Computed values

Compound & Symmetry & System & Theory & Calculated lowest direct band-gap energy E$_{dir}$ [eV] & experiment \\
\hline
NaAgO & I4/mmm, #139 & - & HSE06@PBE & 2.604 & - \\
indium monoselenide & - & 2D sheet, +0.75% in-plane biaxial strain & PBEsol & 1.583 & - \\
beta-silicon nitride & - & -2.4% [1-100] uniaxial strain & HSE06@PBE & 5.969 & unstrained Si3N4 (Fd-3m): band gap 4.85 eV (powder, soft X-ray emission and absorption) \\
AlInPSb & Pmm2, #25 & - & HSEsol & 0.873 & - \\